{"formula": "1T-VS2", "sg": "P-3m1", "xc": "PBE", "net spin moment [μ_B/atom]": 0.22}
{"formula": "VBGe2", "sg": "R3m", "xc": "PBE", "net spin moment [μ_B/atom]": 0.79}
{"formula": "Cr₃MnSe₄", "sg": "P2/m, no. 10", "case": "uniaxial strain ∥ [100]: +1.2%", "xc": "r²SCAN", "net spin moment [μ_B/atom]": 0.09}
{"formula": "Cr₂Se₃ (chromium(III) selenide)", "sg": "R3̄, no. 148", "case": "same cell size and shape as Cr₂S₃", "xc": "HSE06", "net spin moment [μ_B/atom]": 0.00}
{"formula": "MnCoBi", "sg": "Pnma", "xc": "PW91", "net spin moment [μ_B/atom]": 1.45}
{"formula": "Gd₅Ni₆In₁₁", "sg": "Cmmm, no. 65", "xc": "PBE+U", "net spin moment [μ_B/atom]": 1.64}
{"formula": "NaCrO2", "sg": "C2/m", "case": "-1.5% uniaxial strain along [001]", "xc": "PBEsol", "net spin moment [μ_B/atom]": 0.00}
{"formula": "CoNiB", "sg": "Fmmm", "case": "at 4 GPa", "xc": "LDA", "net spin moment [μ_B/atom]": 0.21}
{"formula": "W₂MnO₆", "sg": "P1, no. 1", "xc": "PBE+U", "net spin moment [μ_B/atom]": 0.78}
{"formula": "Hf₂CoNiSi₂", "sg": "R3m, no. 160", "case": "uniaxial strain ∥ [0001]: -0.5%", "xc": "PBEsol", "net spin moment [μ_B/atom]": 0.09}
{"formula": "VMoO₅ (vanadyl molybdate)", "sg": "P4/n, no. 85", "case": "+2.4% (001) biaxial strain", "xc": "HSE06", "net spin moment [μ_B/atom]": 0.14}
{"formula": "LaScMn₂O₆", "sg": "P3̄m1, no. 164", "xc": "PW91", "net spin moment [μ_B/atom]": 0.80}
{"formula": "VBr2", "sg": "P-3m1", "case": "on the lattice of VI2", "xc": "PBEsol", "net spin moment [μ_B/atom]": 1.00}
{"formula": "Co₂PbSb", "sg": "Amm2, no. 38", "xc": "PBE", "net spin moment [μ_B/atom]": 0.00}
{"formula": "L12 Pt₃Mn", "case": "magnetic ordering: ferromagnetic", "xc": "r²SCAN", "net spin moment [μ_B/atom]": 1.16, "lab value": "Pt3Mn (Pm-3m): saturation moment per atom 1.01 μB"}
{"formula": "ZnCdNi₄O₈", "sg": "F4̄3m, no. 216", "xc": "LDA", "net spin moment [μ_B/atom]": 0.25}